Simulation summary

juangodoyite Na2Cu(CO3)2 by HSE06 -> computed smallest direct band-gap energy Eg,dir 4.33 eV
cubic ScPd7 (space group Fm-3m, cubic) by r²SCAN -> net magnetic moment μ 0.00 μB per atom
alpha-Ta2C by r²SCAN -> shear modulus μ 149 GPa, Young's modulus E 377 GPa
tetragonal Ni2B (space group I4/mcm, tetragonal) by r²SCAN -> K0 277 GPa [observed: bulk modulus = 236.8 GPa (powder, high-pressure X-ray diffraction)]
orthorhombic RaSbO2Br (space group Cmcm, orthorhombic) by r2SCAN+rVV10 -> shear modulus μ 19 GPa, Young's modulus E 49 GPa
CaMgNi4 (space group F-43m), (111) surface by r²SCAN -> surface energy 1.51 J/m²
Li2Fe2Si4O11 (space group P-1) by r2SCAN+U -> ΔEf -2.68 eV/atom
tetragonal ScTi2Co3 (space group P4/mmm, tetragonal) by r²SCAN -> mean atomic volume 14.1 Å³/atom
half-Heusler LiZnSb by AFQMC on cohesion (with the RPA's size correction) -> AFQMC cohesive energy 2.39 eV/atom, correlation fraction of the cohesive energy (E_coh^corr/E_coh) 52 %
tetragonal ordered Cd0.75Zn0.25Te (space group I-42m, tetragonal) by DD-RSH-CAM with spin-orbit coupling -> computed band gap Eg 1.94 eV
Ti8O13 (space group R-3) by TASK -> computed direct–fundamental bandgap difference (TASK) 0.13 eV
orthorhombic Ca2AuSi2 (space group Immm, orthorhombic), (001) surface by r²SCAN -> vacuum work function 2.31 eV
rhombohedral Mn2FeTi3(PO4)6 (space group R3, rhombohedral) by HSE06 -> mean atomic volume 12.4 Å³/atom
half-Heusler ScPdSb by the relaxation of a second structure type (r2SCAN) -> computed Kohn–Sham gap of the PbFCl-type polymorph relative to the original structure -0.33 eV, volume change on transformation to the PbFCl-type structure -4.9 %
orthorhombic Ca3SiBr2 (space group Immm, orthorhombic) by r²SCAN -> density 2.94 g/cc, decomposition energy (negative if stable) 24 meV/atom, atomization energy per atom 3.67 eV/atom
rhombohedral ordered Zr0.75Ti0.25N (space group R-3m, rhombohedral) by r²SCAN -> ΔEf -1.90 eV/atom
hexagonal V2SiC (space group P6_3/mmc, hexagonal) by r²SCAN -> K0 220 GPa
tetragonal Sr2IrN2 (space group I4/mmm, tetragonal) by r²SCAN -> ΔEf -0.71 eV/atom
monoclinic In2GeSb2 (space group C2/m, monoclinic) by r2SCAN+rVV10 -> K0 32 GPa
Mn3Se2S4 (space group P3m1), (0001) surface by r²SCAN -> surface energy 0.04 J/m²
hexagonal Ba2NiZn (space group P6_3/mmc, hexagonal) by r2SCAN+rVV10 -> net magnetic moment μ 0.00 μB per atom
AsSe2 (space group P21) by r2SCAN+rVV10 -> mean atomic volume 25.6 Å³/atom
cubic Mo3Ir (space group Pm-3n, cubic) by r²SCAN -> ΔEf -0.10 eV/atom
monoclinic Na4CuO3 (space group Cc, monoclinic) by spin-polarised G₀W₀@HSE06 -> onset of empty d states above EC in HSE06-based G0W0 0.55 eV
orthorhombic Ti3V2Mn3 (space group Immm, orthorhombic) by r²SCAN -> K0 101 GPa
LiNbO3-type MnSnO3 by r²SCAN -> density 6.27 g/cc, decomposition energy (negative if stable) 42 meV/atom, atomization energy per atom 4.87 eV/atom
AlB2-type BaGa2 (space group P6/mmm, hexagonal), compare: elements by PBEsol -> V_PBEsol 27.79 Å³/atom, PBEsol formation energy -0.489 eV/atom
rhombohedral Ti4MoC4N (space group R-3m, rhombohedral) by r²SCAN -> computed band gap Eg 0.00 eV
triclinic Fe7O8 (space group P-1, triclinic) by r2SCAN+U -> ΔEf -1.47 eV/atom
monoclinic LuSb3O9 (space group Cc, monoclinic) by r2SCAN+rVV10 -> mean atomic volume 13.0 Å³/atom
HfTa3Si2 (space group Fmm2), (101) surface by r²SCAN -> surface energy 2.61 J/m²
trigonal ordered MoSe0.5S1.5 (space group P3m1, trigonal) by r2SCAN+rVV10 -> ΔEf -0.93 eV/atom